First-principles data

Formula; Space group; Case; Method; Remark; Result; experiment
(010) Pb3Cd2Se5 surface; No. 12; thickness t = 6.0 Å; LDA; -; electron affinity (EA) 3.8 eV; -
Sc2CuAg; Fm-3m; -; PET-OMat-S (machine-learned potential); -; K_0 81 GPa; -
Ge2SbGaTe5; No. 156; bismuth at the antimony position, site fraction 1/4; r2SCAN; -; density of states within about 0.4 eV of the Fermi energy 0.287 states/eV per atom; -
spinel Li2ZnCl4; -; -; SCAN; -; computed band gap E_g 5.0 eV; -
Li; P-3m1; Sc substituting for Li, 1 in 72; r2SCAN; doubtful: it includes the strain energy of another functional's geometry; substitution energy E_sub 1.1 eV; -
L12 MnPt3; No. 221; -; PBEsol; -; "density of states within about 0.4 eV of the Fermi energy 0.831 states/eV per atom; spin polarisation near the Fermi level 31.32 %; largest atomic spin magnetic moment 3.804 μ_B"; ordered moment = 3.72 μB (for Mn, Mn site, incompletely ordered alloy, polarized neutron diffraction)
Sr2ZnWO6; P21/c; -; vdW-DF-C09; -; atomic volume 12 Å³ per atom; volume = 12.52 Å³/atom (diffraction)
BiAsSeTe2; No. 160; 2D form, 3-layer-thick film; PBE+D3(BJ); doubtful; VBM depth below vacuum 5.0 eV; -